Computed values

| crystal | space group | case | method | remark | result | lab value |
|---|---|---|---|---|---|---|
| C8H8OS2 | P-1 | biaxially strained by +0.5% in the (001) plane | rVV10 | doubtful | mean electron mass 4.11 electron masses | - |
| NbMnFe | Imma | +2% uniaxial strain along [100] | r²SCAN | - | density of states within about 0.2 eV of the Fermi level 1.221 states/eV per atom; energy relative to the unstrained cell 4.509 meV/atom; uniaxial stress, positive in tension 5.764 GPa | - |
| germanium diselenide (GeSe2) | Pa-3 | - | MS2 | doubtful: it includes the strain energy of another functional's geometry | energy relative to the P41212 structure 164.1 meV/atom | - |
| Nb5Ge | P-62m | - | r2SCAN+rVV10 | - | density of states within about 0.2 eV of the Fermi level 0.837 states/eV per atom | - |
| Li3NaO4Pt | P1 | - | r2SCAN+rVV10 | - | energy of formation -1.39 eV per atom | - |
| CdN2Si | R-3m | - | revTPSS | - | density of states within about 0.2 eV of the Fermi level 0.201 states/eV per atom; mean Fermi velocity 2.404 10⁵ m/s | - |
| Ga2Mg3P4 | C2/c | pressure: 6 GPa | PBE0 | - | calculated band gap 1.90 eV | - |
| calcium fluorosilicate (CaSiF6) | R-3 | ε_[0001] = +1%, uniaxial | SevenNet-l3i5+D3(BJ) (machine-learned potential) | - | volume 13.5 Å³ per atom | - |
| zinc metavanadate (ZnV2O6) | C2 | - | r²SCAN | - | calculated smallest direct gap 2.877 eV | ZnV2O6 (C2/m): smallest direct gap 2.6 eV (powder, diffuse reflectance) |
| F | R-3m | at 2 GPa | r2SCAN+D4 | - | mean electron mass 1.51 electron masses | - |
| SnTi7 | I4/mmm | - | r²SCAN | doubtful | elastic constant C13 87.52 GPa; elastic constant C33 149.7 GPa; elastic constant C44 60.99 GPa; largest spin moment on one atom 1.252 μB; Poisson's ratio (Hill average) 0.336; longitudinal speed of sound in a polycrystal 5.521 km/s | - |
| Al2TaZn | I4/mmm | - | BLYP | - | bulk modulus 115 GPa | - |